At the SevenNet-0 (machine-learned potential) level, rhombohedral KHF2 [R-3m] (remark: without LO-TO splitting) shows a highest zone-center phonon of 1538 cm⁻¹. Experimentally, KHF2 (I4/mcm) has a highest zone-centre phonon of 1450 cm⁻¹ (infrared absorption between 90 and 293 K).
At the PET-MAD-S 1.6 (machine-learned potential) level, Sn5Pb4Si3 [P3m1] (remark: without LO-TO splitting) shows a highest zone-center phonon of 312 cm⁻¹.
According to DFT-r2SCAN, tetragonal SrClBr [P4/nmm] (remark: without LO-TO splitting) has a highest zone-center phonon of 177 cm⁻¹.
According to DFT-PBEsol, hexagonal RbZnSb [P-6m2] (remark: without LO-TO splitting) has a highest zone-center phonon of 208 cm⁻¹.